DFT (PBEsol) run on W2Nb2CN3 (space group Amm2), on the lattice of Ta2Nb2CN3 finished: electron-phonon coupling constant λ = 0.279, electronic mean free path at room temperature = 10.90 nm
PET-OMAD-S (machine-learned potential) run on Zr3AlCN (space group P-3m1) finished: E_form = -1.1 eV atom⁻¹
hybrid DFT (HSE06) run on In3Ir2Ag (space group P4/mmm), on the lattice of Cd3Ir2Ag finished: N(E) within ~0.2 eV of EF = 0.422 states/eV per atom
hybrid DFT (HSE06) run on TaMo2N (space group Cmmm) finished: V/N = 14 Å³/atom
MS2 run on Sc2HfCu (space group P4/mmm) finished: N(E) within ~0.2 eV of EF = 1.033 states/eV per atom, average electron speed at the Fermi level = 2.757 10⁵ m/s
HISS run on Ti3Zn2Ga (space group P4/mmm), -0.75% biaxial strain in the (001) plane finished: N(E) within ~0.2 eV of EF = 0.611 states/eV per atom, strain energy per atom = 1.213 meV per atom, direction-averaged in-plane stress σip (positive for tension) = -1.642 GPa
PET-OMat-S (machine-learned potential) run on NaSr2AcTe2Se2 (space group P2/m) finished: V/N = 34 Å³/atom
hybrid DFT (HSE06) run on MgZrCuAg (space group F-43m) finished: compression modulus = 98 GPa
DFT-LDA run on AlGe (space group P-1) finished: V/N = 21 Å³/atom
DFT (PBEsol) run on Cd4ZnSe2Te3 (space group R3m) finished: compression modulus = 45 GPa
MS0 run on AgHBrI (space group Pm) finished: V/N = 31 Å³/atom
GFN1-xTB (tight binding) run on Zr3S2Se4 (space group R3), at 1 GPa (remark: doubtful: it relaxed to a cell whose proportions differ from the given one's by over 8%) finished: lowest zone-center optical phonon frequency (negative if imaginary) = 50.76 1/cm
DFT (PBEsol) run on NbPdGe (space group P-62m) finished: lowest zone-center optical phonon frequency (negative if imaginary) = 106.8 1/cm
DFT (r2SCAN) run on Cd4Hg2S3TeSe2 (space group Cm) (remark: doubtful: the gap is so narrow that the bands may be inverted) finished: me* = 0.06 m₀
PBEsol+DMFT run on MnIrGa (space group I4mm) (remark: not the ground state) finished: computed electronic band gap = 0.0 eV
DD-r2SCANH run on Ag2Ga2GeO6 (space group C2/m), at 9 GPa finished: computed electronic band gap = 3.6 eV
MEAM (force field) run on Pd3Cu5 (space group Cmmm) (remark: without LO-TO splitting) finished: top zone-centre optical mode = 208 1/cm
optPBE-vdW run on MgO (space group Fm-3m), +1.5% uniaxial strain along [111] finished: V/N = 10 Å³/atom [experiment: unstrained MgO (Fm-3m): volume 9.34 Å³/atom (diffraction)]
MN12-SX run on Ca3Ga2As4 (space group C2/c) finished: computed electronic band gap = 1.4 eV
DFT (r2SCAN) run on Sc3Te (space group Cmcm) finished: V/N = 24 Å³/atom
bond-order (force field) run on wurtzite CdTe, +4.5% shear strain between [11-20] and [1-100] (remark: without LO-TO splitting) finished: top zone-centre optical mode = 185 1/cm [experiment: unstrained CdTe (F-43m): highest zone-centre phonon 141 cm⁻¹ (Raman scattering)]
hybrid DFT (HSE06) run on Sc2Pd2HgAu (space group Amm2) finished: N(E) within ~0.2 eV of EF = 0.382 states/eV per atom
PET-OMAD-S (machine-learned potential) run on YHfCu4 (space group P4/mmm) finished: lowest zone-center optical phonon frequency (negative if imaginary) = 77.96 1/cm
SevenNet-0 (machine-learned potential) run on CuBiTe (space group Pmn2_1) (remark: doubtful: it relaxed to a cell whose proportions differ from the given one's by over 8%) finished: compression modulus = 47 GPa